First-principles data

| compound | symmetry | method | unit-cell parameter a [Å] | length of lattice vector b [Å] | cell length c [Å] | lab value |
|---|---|---|---|---|---|---|
| InI (indium(I) iodide) | Cmcm | revTPSS | 4.769 | 12.535 | 4.772 | a = 4.75, b = 12.76, c = 4.91 Å (diffraction, on the paper's own axes) |